Crystal; Space group; Case; Functional; Remark; Volume per atom [A^3/atom]; measured
fcc iridium; Fm-3m, no. 225; 4 GPa; GGA-PBE; -; 14.3; Ir (Fm-3m) at ambient pressure: volume = 14.15 Å³/atom (diffraction)
RuCaBaO4; I4mm, no. 107; (001) in-plane biaxial strain of -2%; GGA-PBEsol; -; 13.2; -
t-elemental selenium; -; -; PET-MAD-S 1.6+D3(BJ) (machine-learned potential); doubtful: it relaxed to a cell whose proportions differ from the given one's by over 8%; 27.6; volume = 27.10 Å³/atom (diffraction)
tetragonal tin(II) oxide; -; (001) in-plane biaxial strain of -1%; PBE+D3(BJ); -; 17.2; unstrained SnO (P4/nmm): volume = 17.48 Å³/atom (diffraction)
chalcopyrite SnCdSb2; -; (001) in-plane biaxial strain of -1.5%; GGA-PBEsol; -; 33.5; -
FeCrP2; P-3m1, no. 164; -; MACE-MPA-0 (machine-learned potential); -; 11.9; -
Al4WTi; Amm2, no. 38; -; r²SCAN; -; 15.3; -
InAg2; P63/mmc, no. 194; -; GGA-PBE; -; 19.7; -
VNb2Ti2N5; R3m, no. 160; (0001) in-plane biaxial strain of +0.5%; LDA; -; 9.5; -
ordered Mg0.5Zn0.5SiAs2; I-4, no. 82; [110] axis strained uniaxially by -3.6%; GGA-PBEsol; -; 22.1; -
AlAuI4; C2/m, no. 12; 3 GPa; PET-MAD-S 1.6+D3(BJ) (machine-learned potential); -; 29.7; -
lanthanum hexaboride (LaB6); Pm-3m, no. 221; -; GGA-PBE; -; 10.3; volume = 10.26 Å³/atom (diffraction)